Calculated properties

[r2SCAN+rVV10 on rescaled PBEsol geometries] NiAl (Pm-3m), (320) surface, unreconstructed, vicinal to (110), lowest-energy edge termination in PBEsol at midway chemical potentials, whose least coordinated atom is Al with 8 neighbours, with 0.5 more Al atoms per period than the crystal and its terraces would have (remark: not checked against measurements): work function Φ = 4.57 eV [lab value: NiAl (CsCl structure (B2), Pm-3m): work function = 4.81 eV ((110) face, photoemission low-energy cutoff)]
[DFT (PBEsol)] nickel disilicide (335), CaF2 type, unreconstructed, vicinal of (111), intact Si-Ni-Si terrace layer, 3rd lowest-energy edge (PBEsol, midpoint μ), min. CN = 4 at Ni, ΔN_Si = −1 per period vs. bulk + terraces (remark: not checked against measurements): work function Φ = 4.52 eV
[rev-vdW-DF2] vanadium disilicide (0001) (P6₂22, hexagonal) (remark: not checked against measurements): work function Φ = 4.37 eV [lab value: VSi2 (P6222): work function = 3.2 eV (298 K)]
[r2SCAN+rVV10//rev-vdW-DF2] niobium trialuminide (211) (I4/mmm, tetragonal), outer planes as cut: Al/Al/Nb/Al at depths of 0.0/0.4/0.8/1.3 Å, axes: 3.8 × 3.8 × 8.6 Å (remark: not checked against measurements): work function Φ = 4.57 eV